Task: estimate the WC result for hexagonal WO3 in P6/mmm.
Answer: volume 15.0 Å³ per atom
Experimentally, WO3 (P6/mmm) has a volume of 14.99 Å³/atom (diffraction).

Q: What does LAK give for C15 V2Zr (+1.2% biaxial strain in the (001) plane)?
A: The density of states within about 0.2 eV of the Fermi level is 2.228 states/eV per atom.

Task: estimate the PBEsol result for Sc3C2Cl in P-3m1 (remark: doubtful).
Answer: hole mass (harmonic mean over directions) 0.361 m_e

Task: estimate the BLYP result for a sheet of AgGaSSe (on the lattice of InGaSSe).
Answer: density of states within about 0.2 eV of the Fermi level 0.731 states/eV per atom